Computed values

Formula, Space group, System, Theory, Remark, Result, experiment
C12H12N2Te2, P-1, at 2 GPa, r²SCAN+D3(BJ)-ATM+SOC, -, volume 10.1 Å^3/atom, "C12H12N2Te2 (P-1) at ambient pressure: volume = 11.63 Å³/atom (93 K, diffraction)"
Hg5ZnSTe5, P3m1, -, DFT-HSE06, -, calculated bandgap energy 0.00 eV, -
AgGaTe2, Amm2, -1.6% uniaxial strain along [010], DFT-r2SCAN, -, volume 31.0 Å^3/atom, unstrained AgGaTe2 (I-42d): volume = 29.51 Å³/atom (diffraction)
Pt3GeS4, Pmm2, -, N12, -, volume 18.8 Å^3/atom, -
Ba6Mo3O14, P3, -, DFT (LDA), -, calculated bandgap energy 0.00 eV, -
La3CuN3, P4/mmm, -, DFT-PBEsol, -, volume 17.2 Å^3/atom, -
V2MoAl, P4_2/mmc, -0.5% uniaxial strain along [110], DFT-PBEsol, -, volume 14.0 Å^3/atom, -
SrCa3Po4, Pm-3m, +1.5% biaxial strain in the (110) plane, mTASK, -, hole conductivity effective mass (directional harmonic mean) 0.354 m_0, -
Rh2Cu3Pt3, C222, -, PET-OMAD-S (machine-learned potential), without LO-TO splitting, highest optical phonon frequency at Γ 234 1/cm, -
ordered Zr0.5Ti0.5S2, P2/m, -1.5% biaxial strain in the (100) plane, optB88-vdW, doubtful: the gap is so narrow that the bands may be crossed or inverted, calculated bandgap energy 0.13 eV, -
lutetium polonide (LuPo), P6_3/mmc, -, DFT-PBEsol, -, volume 29.2 Å^3/atom, LuPo (Fm-3m): volume = 29.20 Å³/atom (diffraction)
NiCu2Sn4, R-3m, -1.5% biaxial strain in the (0001) plane, MACE-MPA-0 (machine-learned potential), -, energy relative to the unstrained structure 3.117 meV/atom; ⟨σ_∥⟩ (tension positive) -1.652 GPa, -
InGaB2Sb4, P1, -, DFT-PBEsol, -, volume 24.1 Å^3/atom, -
In4GeSb2Se, I-42m, -, DFT-HSE06, -, calculated direct band gap 0.225 eV, -
C34H20F4O2, P-1, at 3 GPa, rVV10, without LO-TO splitting, highest optical phonon frequency at Γ 3174 1/cm, -
Ge2H6O2S, Cmcm, "-2.25% uniaxial strain along [010], other dimensions held", G0W0+BSE, -, lowest direct exciton binding energy 1.123 eV; lowest bright exciton energy 4.587 eV; n at 589 nm including e–h interaction 1.790, -
IrCoAl2, P4/mmm, +3% biaxial strain in the (001) plane, DFT (LDA), -, density of states within about 0.2 eV of the Fermi energy 0.453 states/eV per atom; average band velocity magnitude at E_F 3.034 10⁵ m/s; maximum spin magnetic moment on a single atom 0.002 Bohr magnetons; spin polarization near E_F 2.64 %, -
CFN, Imm2, at 3 GPa, DFT (LDA), -, hole conductivity effective mass (directional harmonic mean) 2.162 m_0, -
InMgSb, R3m, -, SOGGA, -, density of states within about 0.2 eV of the Fermi energy 0.344 states/eV per atom, -
Zr2Mo2CrC5, R3m, -2% uniaxial strain along [0001], DFT-r2SCAN, -, magnetic moment 0.20 μ_B/atom, -
W2IrPtNi2, P4mm, on the lattice of W2CoPtNi2, PET-OMat-S (machine-learned potential), -, bulk modulus B_0 327 GPa, -
CoAu5, P4/mmm, +0.75% biaxial strain in the (001) plane, MACE-MPA-0 (machine-learned potential), -, volume 17.0 Å^3/atom, -
CaLiP, P6_3/mmc, -, PBEsol+SOC, -, electron effective mass 0.49 m_0, -
Mo4NiGaS8, F-43m, on the lattice of Cr4NiGaS8, DFT-PBEsol, -, bulk modulus B_0 161 GPa, -